Cd3Zn2S2Se3 (space group Cm), (010) surface, 4.2 Å film; DFT-PBEsol; IP: 6.0 eV
delta-gallium selenide, 2D sheet, 2 layers; r2SCAN+D3(BJ); IP: 5.7 eV [measured: GaSe (phase not stated): ionisation energy = 5.4 eV]
InAs, (110) film, about 11 Å thick; DFT-r2SCAN; IP: 5.1 eV
MgZn3O4 (space group Cm), (010) surface, 6.5 Å film; DFT (LDA); IP: 6.2 eV
BiSb3Se2Te4 (space group Cm), sheet, 2 layers; DFT (LDA); IP: 5.1 eV
alpha-germanium selenide (space group Pnma, No. 62), 2D sheet, 4 layers; HSE06@PBE; IP: 4.8 eV [measured: GeSe (orthorhombic (GeS-type, Pnma)): ionisation energy = 5.47 eV (photoemission)]
WRuO4 (space group P-421m, No. 113), (100) slab, 9.5 Å film; DFT-PBE; IP: 5.6 eV
Bi2Se2Te, 2D sheet; SCAN; IP: 6.2 eV
gallium(II) sulfide (GaS), As at the S position in a sheet, under +1.2% of biaxial strain in its plane, 5.56% As; DFT-PBE; IP: 5.9 eV
BaCdPF (space group P4/nmm, No. 129), (100) slab, 13.1 Å film; DFT-PBEsol; IP: 3.6 eV
Ge4Si3C (space group P3m1, No. 156), (11-20) slab, 9.5 Å film; PBE+rVV10L; IP: 4.7 eV
Si3GeSn2 (space group Imm2, No. 44), (100) slab, 6.2 Å film, hydrogen-capped; HSE06@PBE; IP: 5.0 eV
ordered Si0.5Ge0.5 (space group C2/m, No. 12), (100) slab, 12.8 Å film, hydrogen-capped; AM05; IP: 4.4 eV
InAl2As3 (space group P3m1, No. 156), (11-20) slab, 4.1 Å film; DFT-PBE; IP: 5.4 eV
ordered Hf0.5Ti0.5S2 (space group Pc, No. 7), (010) slab, 12.4 Å film; DFT-r2SCAN; IP: 6.4 eV
scandium aluminate (ScAlO3) (space group C2/m, No. 12), (001) slab, 6.4 Å film; RPBE; IP: 6.0 eV
ferroelectric lithium tantalate (space group R3c, No. 161), (11-20) slab, 10.4 Å film; HSE06@PBE; IP: 7.9 eV
ordered Ga0.5In0.5Sb (space group P3m1, No. 156), (11-20) slab, 9.1 Å film; LAK; IP: 4.9 eV
zinc-blende gallium arsenide, (110) slab, 6.0 Å film; LAK; IP: 5.3 eV [measured: ionisation energy = 5.47 eV ((110) face)]
zinc-blende cadmium selenide (space group F-43m, No. 216), (110) slab, 8.8 Å film; HSE06@PBE; IP: 6.3 eV [measured: CdSe (phase not stated): ionisation energy = 6.62 eV (single crystal, (110) face, 1x1 surface)]
BiSbS3 (space group R3m, No. 160), 2D sheet, 1 layer; HSE06@PBE (remark: doubtful); IP: 6.4 eV
RbGeCl3 (space group P21/m), (100) surface, 5.5 Å film; HSE06@PBE; IP: 7.0 eV
SnSi5 (space group P3m1), (11-20) surface, 7.9 Å film, hydrogen-capped; DFT (LDA); IP: 4.8 eV
Ba2ZnO3 (space group C2/c), (001) surface, 6.2 Å film; DFT-PBEsol; IP: 4.1 eV
WSSe (space group P-3m1), sheet, 2 layers; DFT-PBE; IP: 4.4 eV
SnHfS3 (space group Pnma), (010) surface, 5.5 Å film; DFT-PBEsol; IP: 5.7 eV
epsilon-gallium telluride (space group P-6m2, No. 187), 2D sheet, 1 layer; HSE06@PBE; IP: 5.7 eV [measured: GaTe (C2/m): ionisation energy = 4.95 eV]
MgCdTe2 (space group P3m1), (11-20) surface, 9.1 Å film; DFT (LDA); IP: 5.9 eV
beta-GaAlO3 (space group C2/m), (001) surface, 22.4 Å film; DFT-PBEsol; IP: 7.1 eV
GaAl2As3 (space group Imm2, No. 44), (010) slab, 12.1 Å film; HSE06@PBE; IP: 5.5 eV
Al6As3SbP2 (space group Cm, No. 8), (010) slab, 18.1 Å film; DFT-PBEsol; IP: 5.1 eV
ordered SnS0.5Se0.5, 2D sheet; DFT-PBEsol; IP: 4.3 eV